Simulation summary

HgZnCdSe3 [No. 9], under uniaxial strain of -2% in the [010] direction by GGA-PBEsol -> strain energy 1.769 meV atom⁻¹, tension-positive uniaxial stress -1.079 GPa
MgPt2In [No. 139] by optB88-vdW -> calculated VBM–CBM gap 0.0 eV
L12 Pd3Sn [Pm-3m], +1.5% biaxial strain in the (111) plane by SG4 -> volume per atom 16 A^3/atom [lab value: unstrained Pd3Sn (Pm-3m): volume = 15.71 Å³/atom (diffraction)]
AlGa3P4 [P3m1], +3.6% shear strain between [0001] and [1-100] by PET-MAD-S 1.6+D3(BJ) (machine-learned potential) (remark: without LO-TO splitting) -> highest optical phonon frequency at Γ 459 1/cm
Ag3In2GaTe6 [No. 5] by r²SCAN (remark: without LO-TO splitting) -> highest optical phonon frequency at Γ 202 1/cm
TiCu3 [No. 59], under uniaxial strain of -1.5% in the [100] direction by EAM (force field) -> volume per atom 13 A^3/atom
SrAl2TeSe3 [No. 39] by GGA-PBEsol -> average electronic part of the relative permittivity 6.257, long-wavelength index of refraction (isotropic average) 2.502
WTi3N4 [No. 156] by GGA-PBEsol -> lowest zone-center optical phonon frequency (negative if imaginary) 56.99 1/cm
PbZnSe2 [I-42d] by SCAN+rVV10 -> calculated VBM–CBM gap 1.1 eV
Ti4AuIn3 [No. 123], constrained to the Zr4AuIn3 lattice by GGA-PBEsol -> electrical resistivity at 300 K 47 μΩ cm
SnO (tin monoxide) [No. 31] by LDA (remark: doubtful: it relaxed to a cell whose proportions differ from the given one's by over 8%) -> volume per atom 17 A^3/atom [lab value: SnO (P4/nmm): volume = 17.48 Å³/atom (diffraction)]
CuMn2SnO6 [No. 146] by GGA-PBEsol -> volume per atom 10 A^3/atom
stannite Cu2HgSiTe4 [I-42m], +1.6% uniaxial strain along [100] by r²SCAN -> strain energy 0.953 meV atom⁻¹, tension-positive uniaxial stress 0.691 GPa
Ga2AlPSb2 [Imm2] by r²SCAN -> formation enthalpy -0.3 eV/atom
Mg2Cu3S4Te [No. 160], under uniaxial strain of +3% in the [0001] direction by r²SCAN -> lattice parameter along the a axis 3.808 Å, length of lattice vector c 50.66 Å, crystallographic density Dx 3.876 g/cm3, mean nearest-neighbour distance 2.356 Å, minimum distance from Te to its nearest neighbors 2.757 Å, distance from tellurium to the furthest atom in its first coordination sphere 2.976 Å
Ca3MgCu2 [P4/mmm] by r²SCAN -> lattice parameter along the a axis 3.558 Å, length of lattice vector c 11.88 Å, crystallographic density Dx 3.000 g/cm3, mean nearest-neighbour distance 3.128 Å, minimum distance from Ca to its nearest neighbors 3.044 Å, distance from calcium to the furthest atom in its first coordination sphere 3.084 Å
Ga2Al3Se8 [No. 12] by GGA-PBEsol -> volume per atom 22 A^3/atom
SnS (tin monosulfide) [No. 62], under uniaxial strain of +1.2% in the [001] direction by optB86b-vdW -> calculated VBM–CBM gap 0.7 eV [lab value: unstrained SnS (orthorhombic, Pnma): band gap = 1.08 eV]
CsYTeSe [No. 160] by r²SCAN -> me* 0.54 m0
H4SnNCl3 [No. 146], under 4.5 GPa pressure by HSE06+D3 -> lattice parameter along the a axis 7.108 Å, length of lattice vector c 10.11 Å, crystallographic density Dx 2.738 g/cm3, mean nearest-neighbour distance 1.584 Å, minimum distance from Cl to its nearest neighbors 2.155 Å, distance from chlorine to the furthest atom in its first coordination sphere 2.155 Å
SrMgIn2 [No. 225] by PET-OMAD-S (machine-learned potential) (remark: without LO-TO splitting) -> highest optical phonon frequency at Γ 153 1/cm
HfTeSe2S2 [No. 2] by LDA (remark: doubtful: it includes the strain energy of another functional's geometry) -> ΔE_mix vs. C2/m HfTeSe4 and C2/m HfTeS4 3.689 meV atom⁻¹
ordered Sn0.4Si0.4Ge0.2 [No. 160] by r²SCAN -> lattice parameter along the a axis 4.202 Å, length of lattice vector c 51.58 Å, crystallographic density Dx 4.625 g/cm3, mean nearest-neighbour distance 2.506 Å, minimum distance from Ge to its nearest neighbors 2.391 Å, distance from germanium to the furthest atom in its first coordination sphere 2.606 Å
IrPSe [No. 198] by HSEsol+SOC (remark: without LO-TO splitting) -> highest optical phonon frequency at Γ 438 1/cm
AlNbO4 [Pnc2] by r²SCAN (remark: doubtful) -> me* 3.25 m0
Pd2B [No. 12] by r²SCAN -> EPC constant λ 0.442, electron mean free path at 300 K 7.361 nm
Ba2Cu3AgO4 [No. 12], under uniaxial strain of -2% in the [010] direction by DD-RSH-CAM+SOC -> calculated Eg^dir 3.741 eV
ordered Mg0.25Cd0.75Se [No. 160] by GGA-PBEsol (remark: without LO-TO splitting) -> highest optical phonon frequency at Γ 291 1/cm
PbHg2TeSSe [P21] by GGA-PBEsol -> volume per atom 31 A^3/atom
MgY2HfO6 [No. 148] by r²SCAN -> harmonic mean of the directional hole effective masses 1.273 m0, G_Hill 73.11 GPa, E_Hill 182.3 GPa, second-order elastic constant C11 330.0 GPa, second-order elastic constant C12 131.2 GPa
Cd4SnSe5 [I4/mmm], -2% uniaxial strain along [110] by r²SCAN -> calculated VBM–CBM gap 0.0 eV
AgCuAl2 [No. 119] by GGA-PBEsol -> bulk modulus B0 112 GPa